According to vdW-DF3-opt2, half-Heusler titanium nickel tin has an isotropic shear modulus of 70.1 GPa, an isotropic Young's modulus of 179 GPa, an isotropic Poisson's ratio of 0.274, an elastic constant C11 of 231 GPa, an elastic constant C12 of 81.9 GPa and an elastic constant C13 of 81.9 GPa. Experiment gives it a shear modulus of 67.5 GPa (half-Heusler, isotropic polycrystal, printed as c44, RUS), a Young's modulus of 171.6 GPa (half-Heusler, polycrystal, hot-pressed, RUS) and a Poisson's ratio of 0.271 (half-Heusler, polycrystal, hot-pressed). According to vdW-DF3-opt2, L12 Zr<sub>3</sub>Al has an isotropic shear modulus of 57.2 GPa, an isotropic Young's modulus of 145 GPa, an isotropic Poisson's ratio of 0.268, an elastic constant C11 of 153 GPa, an elastic constant C12 of 79.9 GPa and an elastic constant C13 of 79.9 GPa. When Zr3Al (Pm-3m) is measured, the Young's modulus is 135 GPa (L1_2). According to vdW-DF3-opt2, rocksalt lithium hydride has an isotropic shear modulus of 44.0 GPa, an isotropic Young's modulus of 93.2 GPa, an isotropic Poisson's ratio of 0.0596, an elastic constant C11 of 83.1 GPa, an elastic constant C12 of 11.4 GPa and an elastic constant C13 of 11.4 GPa. Measurements on it find a shear modulus of 36 GPa (isotropic average of measured elastic constants), a Young's modulus of 77.6 GPa (polycrystal, 298 K, 7Li isotope, ultrasound), a Poisson's ratio of 0.106 (isotropic average of measured elastic constants), a C11 of 66.33 GPa (single crystal, 298 K, natural Li isotopes, adiabatic) and a C12 of 14.85 GPa (single crystal, 298 K, natural Li isotopes, adiabatic). According to r2SCANh, alpha-chromia has an isotropic shear modulus of 126 GPa, an isotropic Young's modulus of 322 GPa, an isotropic Poisson's ratio of 0.279, an elastic constant C11 of 387 GPa, an elastic constant C12 of 159 GPa and an elastic constant C13 of 180 GPa. In experiments on it, the shear modulus is 130 GPa (α-alumina structure, polycrystal, 300 K), the Young's modulus is 314 GPa (experimental value quoted through Pina et al.), the Poisson's ratio is 0.266 (isotropic average of measured elastic constants), the C11 is 374 GPa (single crystal), the C12 is 148 GPa (eskolaite, 298 K) and the C13 is 175 GPa (eskolaite, 298 K). According to HSE06+D3, orthorhombic CaZn<sub>2</sub> in Imma has an isotropic shear modulus of 29.7 GPa, an isotropic Young's modulus of 74.7 GPa, an isotropic Poisson's ratio of 0.258, an elastic constant C11 of 126 GPa, an elastic constant C12 of 11.3 GPa and an elastic constant C13 of 31.6 GPa. At the optB88-vdW level, tetragonal indium in I4/mmm shows an isotropic shear modulus of 4.55 GPa, an isotropic Young's modulus of 13.1 GPa, an isotropic Poisson's ratio of 0.438, an elastic constant C11 of 47.0 GPa, an elastic constant C12 of 25.0 GPa and an elastic constant C13 of 34.1 GPa. As measured, it has a shear modulus of 3.68 GPa (A6), a Young's modulus of 10.8 GPa (face-centred tetragonal), a Poisson's ratio of 0.4498 (293 K), a C11 of 44.5 GPa (single crystal, 293 K), a C12 of 39.5 GPa (single crystal, 293 K) and a C13 of 41.51 GPa (tetragonal, single crystal, 300 K, adiabatic). According to DFT-PBEsol, helvine (Be<sub>3</sub>Mn<sub>4</sub>Si<sub>3</sub>O<sub>12</sub>S) has an isotropic shear modulus of 42.4 GPa, an isotropic Young's modulus of 113 GPa, an isotropic Poisson's ratio of 0.339, an elastic constant C11 of 161 GPa, an elastic constant C12 of 96.3 GPa and an elastic constant C13 of 96.3 GPa. At the SCAN level, rocksalt niobium carbide shows an isotropic shear modulus of 217 GPa, an isotropic Young's modulus of 529 GPa, an isotropic Poisson's ratio of 0.220, an elastic constant C11 of 690 GPa, an elastic constant C12 of 127 GPa and an elastic constant C13 of 127 GPa. Measurements on it find a shear modulus of 188 GPa (B1, 300 K), a Young's modulus of 580 GPa, a Poisson's ratio of 0.21 (fcc), a C11 of 620 GPa (rock salt, single crystal) and a C12 of 200 GPa (rock salt, single crystal). According to HSE06+D3, Bi2Ga4O9 in Pbam has an isotropic shear modulus of 59.7 GPa, an isotropic Young's modulus of 151 GPa, an isotropic Poisson's ratio of 0.264, an elastic constant C11 of 144 GPa, an elastic constant C12 of 78.3 GPa and an elastic constant C13 of 62.5 GPa. At the DFT-PBEsol level, hexagonal cesium manganese bromide in P6<sub>3</sub>/mmc shows an isotropic shear modulus of 7.17 GPa, an isotropic Young's modulus of 18.6 GPa, an isotropic Poisson's ratio of 0.295, an elastic constant C11 of 27.2 GPa, an elastic constant C12 of 9.4 GPa and an elastic constant C13 of 6.1 GPa. At the B3LYP level, RhAs3 in Im-3 shows an isotropic shear modulus of 79.9 GPa, an isotropic Young's modulus of 194 GPa, an isotropic Poisson's ratio of 0.213, an elastic constant C11 of 226 GPa, an elastic constant C12 of 56.0 GPa and an elastic constant C13 of 56.0 GPa. At the r2SCANh level, AlB2-type chromium diboride shows an isotropic shear modulus of 198 GPa, an isotropic Young's modulus of 456 GPa, an isotropic Poisson's ratio of 0.151, an elastic constant C11 of 625 GPa, an elastic constant C12 of 87.6 GPa and an elastic constant C13 of 51.8 GPa. Measurements on CrB2 (P6/mmm) find a shear modulus of 175 GPa (single crystal, 300 K, rectangular parallelepiped resonance), a Young's modulus of 540 GPa, a Poisson's ratio of 0.207 (300 K, Hill average of measured elastic constants), a C11 of 583.7 GPa (single crystal, 300 K, rectangular parallelepiped resonance), a C12 of 117.3 GPa (single crystal, 300 K, rectangular parallelepiped resonance) and a C13 of 119.7 GPa (single crystal, 300 K, rectangular parallelepiped resonance).